Calculated properties

Crystal & Symmetry & Functional & Result & experiment \\
\hline
Tl2SeS & Ima2 & r2SCAN meta-GGA & density 7.673 g/cm³; mean distance to the nearest neighbour 2.820 Å; lattice constant a 6.989 Å; lattice constant b 8.027 Å; lattice constant c 8.021 Å; mean distance from Se to its 2 nearest neighbours 2.693 Å & - \\
Al$_{8}$In$_{2}$P$_{5}$SbAs$_{4}$ & Cm & r2SCAN meta-GGA & density 3.663 g/cm³; mean distance to the nearest neighbour 2.423 Å; lattice constant a 20.97 Å; lattice constant b 4.031 Å; lattice constant c 11.38 Å; β of the conventional cell 105.6 ° & - \\
Al$_{2}$ClF$_{5}$ & I4/mmm & r2SCAN meta-GGA & density 2.878 g/cm³; mean distance to the nearest neighbour 1.869 Å; lattice constant a 5.056 Å; lattice constant c 8.325 Å; mean distance from F to its 2 nearest neighbours 1.815 Å; mean distance from Cl to its 2 nearest neighbours 2.280 Å & - \\
Cu$_{4}$Sc$_{3}$Y & Im$\bar{3}$m & DFT (PBE) & density 5.432 g/cm³; mean distance to the nearest neighbour 2.873 Å; lattice constant a 6.636 Å; mean distance from Y to its 8 nearest neighbours 2.873 Å; mean distance from Sc to its 8 nearest neighbours 2.873 Å & - \\
TiZrPbSrO$_{6}$ & Pm & DFT (PBE) & density 6.314 g/cm³; mean distance to the nearest neighbour 2.062 Å; lattice constant b 4.055 Å; lattice constant c 8.070 Å; β of the conventional cell 90.06 °; mean distance from Pb to its 8 nearest neighbours 2.771 Å & - \\
GaAl$_{2}$In$_{3}$N$_{6}$ & P31m & DFT-LDA & density 6.014 g/cm³; mean distance to the nearest neighbour 1.944 Å; lattice constant a 5.700 Å; lattice constant c 5.418 Å; mean distance from Al to its 4 nearest neighbours 1.933 Å; mean distance from Ga to its 4 nearest neighbours 1.995 Å & - \\
InGaAlSb2As & Pm & r2SCAN meta-GGA & density 5.084 g/cm³; mean distance to the nearest neighbour 2.591 Å; lattice constant a 7.523 Å; lattice constant b 4.329 Å; lattice constant c 10.63 Å; β of the conventional cell 90.00 ° & - \\
S & P3$_{1}$21 & PBE+D3(BJ) & density 2.234 g/cm³; mean distance to the nearest neighbour 2.077 Å; lattice constant a 4.326 Å; lattice constant c 4.410 Å; mean distance from S to its 2 nearest neighbours 2.077 Å & S (octahedral (orthorhombic), Fddd): density 2.07 g/cm³ (273 K) \\
ordered CaAs$_{2.5}$P$_{0.5}$ & Cm & r2SCAN meta-GGA & density 4.395 g/cm³; mean distance to the nearest neighbour 2.525 Å; lattice constant a 9.048 Å; lattice constant b 7.566 Å; lattice constant c 5.808 Å; β of the conventional cell 112.6 ° & - \\
CdCa$_{3}$F$_{8}$ & Pm$\bar{3}$m & DFT (PBE) & density 3.828 g/cm³; mean distance to the nearest neighbour 2.383 Å; lattice constant a 5.505 Å; mean distance from Ca to its 8 nearest neighbours 2.383 Å; mean distance from Cd to its 8 nearest neighbours 2.386 Å & - \\
Ag$_{8}$SO$_{3}$ & F$\bar{4}$3m & DFT (PBE) & density 6.361 g/cm³; mean distance to the nearest neighbour 2.117 Å; lattice constant a 9.949 Å; mean distance from O to its 4 nearest neighbours 2.118 Å; mean distance from S to its 4 nearest neighbours 2.263 Å & - \\
Cd2Hg2SeTe3 & Cm & r2SCAN meta-GGA & density 6.664 g/cm³; mean distance to the nearest neighbour 2.757 Å; lattice constant a 16.92 Å; lattice constant b 4.586 Å; lattice constant c 7.883 Å; β of the conventional cell 117.6 ° & - \\
Au$_{4}$NiFe$_{3}$ & P2/m & DFT-LDA & density 15.20 g/cm³; mean distance to the nearest neighbour 2.570 Å; lattice constant a 4.580 Å; lattice constant b 2.795 Å; lattice constant c 8.925 Å; β of the conventional cell 104.2 ° & - \\
GaIn$_{2}$K & F$\bar{4}$3m & DFT (PBEsol) & density 5.547 g/cm³; mean distance to the nearest neighbour 3.204 Å; lattice constant a 7.400 Å; mean distance from In to its 8 nearest neighbours 3.204 Å; mean distance from Ga to its 8 nearest neighbours 3.204 Å & - \\
WMo$_{2}$O$_{9}$ & P$\bar{3}$m1 & DFT (PBEsol) & density 5.259 g/cm³; mean distance to the nearest neighbour 1.896 Å; lattice constant a 5.369 Å; lattice constant c 6.573 Å; mean distance from W to its 6 nearest neighbours 1.904 Å; mean distance from Mo to its 6 nearest neighbours 1.895 Å & - \\
Sn$_{2}$Cd$_{2}$Pb$_{2}$TeSe$_{5}$ & Cm & DFT (PBEsol) & density 7.302 g/cm³; mean distance to the nearest neighbour 2.900 Å; lattice constant a 18.43 Å; lattice constant b 4.227 Å; lattice constant c 8.400 Å; β of the conventional cell 103.5 ° & - \\
ordered ZnTe$_{0.25}$Se$_{0.75}$ & P$\bar{4}$3m & DFT (PBE) & density 5.189 g/cm³; mean distance to the nearest neighbour 2.520 Å; lattice constant a 5.851 Å; mean distance from Te to its 4 nearest neighbours 2.621 Å; mean distance from Se to its 4 nearest neighbours 2.506 Å & - \\
MnTiCa$_{2}$O$_{6}$ & P4/mmm & DFT (PBEsol) & density 4.296 g/cm³; mean distance to the nearest neighbour 2.028 Å; lattice constant a 5.327 Å; lattice constant c 3.800 Å; mean distance from Ca to its 12 nearest neighbours 2.671 Å & - \\
GeAs & P4/mmm & DFT (PBE) & density 6.090 g/cm³; mean distance to the nearest neighbour 2.701 Å; mean distance from Ge to its 6 nearest neighbours 2.720 Å; mean distance from As to its 6 nearest neighbours 2.720 Å & GeAs (tetragonal high-pressure phase (distorted NaCl), quenched, I4mm): density 6.1 g/cm³ (X-ray density) \\
Ti2Ni2GePt & Pmn21 & DFT (PBE) & density 9.111 g/cm³; mean distance to the nearest neighbour 2.481 Å; lattice constant a 3.595 Å; lattice constant b 6.597 Å; lattice constant c 7.391 Å; mean distance from Pt to its 9 nearest neighbours 2.603 Å & - \\
CdZn$_{3}$HfSrSb$_{4}$ & Pm & DFT (PBEsol) & density 7.353 g/cm³; mean distance to the nearest neighbour 2.777 Å; lattice constant a 6.930 Å; lattice constant b 4.920 Å; lattice constant c 7.033 Å; β of the conventional cell 91.22 ° & - \\
Ga$_{4}$AlP$_{4}$Sb & Cm & DFT (PBE) & density 4.085 g/cm³; mean distance to the nearest neighbour 2.410 Å; lattice constant a 20.73 Å; lattice constant b 3.990 Å; lattice constant c 5.631 Å; β of the conventional cell 105.8 ° & - \\
Cu$_{5}$Ni$_{5}$CeLa & Amm2 & DFT (PBE) & density 8.331 g/cm³; mean distance to the nearest neighbour 2.542 Å; lattice constant a 8.149 Å; lattice constant b 5.014 Å; lattice constant c 8.687 Å; mean distance from La to its 18 nearest neighbours 3.128 Å & - \\
In$_{2}$AlGaZn$_{2}$O$_{8}$ & C2/m & DFT (PBE) & density 5.893 g/cm³; mean distance to the nearest neighbour 2.010 Å; lattice constant a 10.62 Å; lattice constant b 6.236 Å; lattice constant c 6.066 Å; β of the conventional cell 124.8 ° & - \\
AlIn3N4 & P-43m & DFT (PBEsol) & density 6.305 g/cm³; mean distance to the nearest neighbour 2.007 Å; lattice constant a 4.829 Å; mean distance from Al to its 4 nearest neighbours 1.919 Å; mean distance from In to its 4 nearest neighbours 2.154 Å & - \\
Pd3PtGe2Si2 & Pm & DFT (PBEsol) & density 9.725 g/cm³; mean distance to the nearest neighbour 2.453 Å; lattice constant a 5.632 Å; lattice constant b 3.554 Å; lattice constant c 6.106 Å; β of the conventional cell 90.21 ° & - \\
CrLi$_{2}$O$_{4}$ & Cmcm & DFT (PBEsol) & density 2.899 g/cm³; mean distance to the nearest neighbour 1.749 Å; lattice constant a 5.654 Å; lattice constant b 8.431 Å; lattice constant c 6.243 Å; mean distance from Li to its 4 nearest neighbours 2.067 Å & CrLi2O4 (phenacite structure, R-3): density 2.426 g/cm³ \\
HfPbS$_{3}$ & Pnma & DFT-LDA & density 7.255 g/cm³; mean distance to the nearest neighbour 2.538 Å; lattice constant a 8.785 Å; lattice constant b 3.689 Å; lattice constant c 13.61 Å; mean distance from Hf to its 6 nearest neighbours 2.517 Å & density 6.84 g/cm³ (orthorhombic, X-ray density), a = 8.988, b = 3.739, c = 13.924 Å (diffraction, on the paper's own axes) \\
Ta$_{2}$Se$_{4}$S & Cm & PBE+D3(BJ) & density 7.701 g/cm³; mean distance to the nearest neighbour 2.507 Å; lattice constant a 15.94 Å; lattice constant b 3.455 Å; lattice constant c 5.808 Å; β of the conventional cell 106.8 ° & - \\
AlRuW & P$\bar{6}$2m & DFT (PBE) & density 11.40 g/cm³; mean distance to the nearest neighbour 2.499 Å; lattice constant a 6.224 Å; lattice constant c 4.061 Å; mean distance from Al to its 3 nearest neighbours 2.438 Å & - \\
NiAl$_{2}$ & C2/c & DFT (PBE) & density 4.631 g/cm³; mean distance to the nearest neighbour 2.585 Å; lattice constant a 4.543 Å; lattice constant b 7.881 Å; lattice constant c 4.836 Å; β of the conventional cell 111.0 ° & - \\
HfSnSe4 & Pc & DFT (PBE) & density 6.977 g/cm³; mean distance to the nearest neighbour 2.708 Å; lattice constant a 6.290 Å; lattice constant b 6.760 Å; lattice constant c 6.872 Å; β of the conventional cell 92.72 ° & - \\